[r2SCAN] rock-salt silver(I) bromide (space group Fm-3m), pressure: 8 GPa: computed min. direct gap = 3.770 eV [expt.: AgBr (phase not stated) at ambient pressure: smallest direct gap = 4.44 eV (4.2 K, exciton peak plus binding energy, optical absorption)]
[HSE06] ordered GaAs0.75Sb0.25 (space group I-42m): computed min. direct gap = 1.072 eV [expt.: GaAs0.75Sb0.25 (alloy, F-43m): band gap = 1.08 eV (film, 300 K, photoemission)]
[HSE06@PBE] cubic perovskite CsCaF3 (space group Pm-3m): computed min. direct gap = 9.264 eV
[HSE06@PBE] InBN2 (space group P-4m2), -2% equibiaxial strain in (001): computed min. direct gap = 1.914 eV
[GW (G0W0@PBEsol)] LiKTe (space group P4/nmm), pressure: 1 GPa: computed min. direct gap = 4.001 eV
[LDA] ZnBeS2 (space group R3m), +0.5% axial strain in the [0001] direction: computed min. direct gap = 3.061 eV
[PBE0@PBE] β-cristobalite silicon dioxide (space group I-42d), +2% axial strain in the [001] direction: computed min. direct gap = 8.343 eV [expt.: unstrained SiO2 (P42/mnm): optical gap = 8.75 eV (single crystal, 290 K, optical absorption threshold)]
[HSE06@PBE] α-boron: computed min. direct gap = 2.278 eV [expt.: B (amorphous): smallest direct gap = 1.38 eV (film, from spectral dependence of imaginary permittivity, optical constants)]